DFT results

Formula  Symmetry  Case  measured  Functional  Result
PtSeTe  P3m1  neutral Se vacancy, 27-atom cell  -  PBE  density of states within about 0.4 eV of the Fermi level 0.364 states/eV per atom
AgFeGa4Se8  P1  Bi substituting for Se (site 2 of 4), 1 in 16  -  r2SCAN  density of states within about 0.4 eV of the Fermi level 0.211 states/eV per atom; spin polarisation near the Fermi level -40.85 %; net spin moment of the cell 8.945 μB; largest spin moment on one atom 3.447 μB
Ga2Al2N3Sb  Pm  neutral Sb_Ga defect (next to 1 N), 32-atom supercell  -  r2SCAN  density of states within about 0.4 eV of the Fermi level 0.105 states/eV per atom
Hf2Zr3NbN6  P2/m  -  -  PBEsol  density of states within about 0.4 eV of the Fermi level 0.328 states/eV per atom
AlB3P2Sb2  Cmm2  -  -  r2SCAN+D4  density of states within about 0.4 eV of the Fermi level 0.038 states/eV per atom
MoSiC2  R3m  neutral C_Mo defect, 28-atom supercell  -  MS2  density of states within about 0.4 eV of the Fermi level 0.400 states/eV per atom
Co3Fe  Pm-3m  -  -  r2SCAN  density of states within about 0.4 eV of the Fermi level 0.705 states/eV per atom; spin polarisation near the Fermi level -65.75 %; largest spin moment on one atom 2.880 μB
YCu  Pm-3m  -  C11 = 113.4 GPa (300 K, experiment quoted from Morris et al. 2004), C12 = 47.7 GPa, C44 = 32.3 GPa (300 K, experiment quoted from Morris et al. 2004)  PBE  density of states within about 0.4 eV of the Fermi level 0.725 states/eV per atom; shear modulus (Hill average) 34.74 GPa; Young's modulus (Hill average) 89.48 GPa; elastic constant C11 113.1 GPa; elastic constant C12 48.93 GPa; elastic constant C44 36.61 GPa
W2AlN  P63/mmc  neutral W vacancy, 32-atom cell  -  PBEsol  density of states within about 0.4 eV of the Fermi level 0.561 states/eV per atom
B27-TiB  -  Hf_Ti defect, 1 in every 16 substituted  -  PBE  density of states within about 0.4 eV of the Fermi level 0.542 states/eV per atom
Hf2Ti3CN4  R3m  neutral Ti_Hf defect (next to 3 C and 3 N), 40-atom supercell  -  r2SCAN  density of states within about 0.4 eV of the Fermi level 0.354 states/eV per atom
TiWN2  Imm2  -  -  LAK  density of states within about 0.4 eV of the Fermi level 0.055 states/eV per atom
HfTiZrSe4Te2  Cm  -  -  LDA  density of states within about 0.4 eV of the Fermi level 0.302 states/eV per atom
In2SiS  R3m  neutral In_Si defect, 28-atom supercell  -  r2SCAN  density of states within about 0.4 eV of the Fermi level 0.213 states/eV per atom
Sn2SiGe3  P3m1  neutral Ge interstitial, 24-atom cell  -  LDA  density of states within about 0.4 eV of the Fermi level 0.210 states/eV per atom
InAl3N3As  P3m1  neutral V_As defect, +3% biaxial epitaxial strain on (0001) (ordered-phase indexing), 32-atom simulation cell  -  RPBE  density of states within about 0.4 eV of the Fermi level 0.122 states/eV per atom
ordered Ta0.5Nb0.5Al3  C2/m  Sn_Al defect (next to 8 Al, 3 Nb and 1 Ta), 1 in every 18 substituted  -  PBE  density of states within about 0.4 eV of the Fermi level 0.203 states/eV per atom
CoNiSn4  P4/mmm  Ag_Ni defect, 1 in every 4 substituted  -  PBE  density of states within about 0.4 eV of the Fermi level 0.536 states/eV per atom
PtTe  R-3m  neutral N interstitial, 28-atom cell  -  PBEsol  density of states within about 0.4 eV of the Fermi level 0.449 states/eV per atom
TaWCo6  P-6m2  Ni_Co defect (site 2 of 2), 16.7% Ni-doped  -  PBE  density of states within about 0.4 eV of the Fermi level 0.835 states/eV per atom; spin polarisation near the Fermi level -17.03 %; largest spin moment on one atom 0.444 μB
VIr3  I4/mmm  -  -  r2SCAN+SOC  density of states within about 0.4 eV of the Fermi level 0.736 states/eV per atom
ZrTi2SnS8  C2/m  Cl substituting for S (site 4 of 4), 6.25% Cl  -  PBE+D3(BJ)  density of states within about 0.4 eV of the Fermi level 0.192 states/eV per atom
BaSrTa2O6  P4/mmm  Cl_O defect (site 1 of 3), 1 in every 24 substituted  -  r2SCAN  density of states within about 0.4 eV of the Fermi level 0.254 states/eV per atom
MoS3  Imma  neutral Mo_S defect (2-fold site), 32-atom supercell  -  PBE  density of states within about 0.4 eV of the Fermi level 0.536 states/eV per atom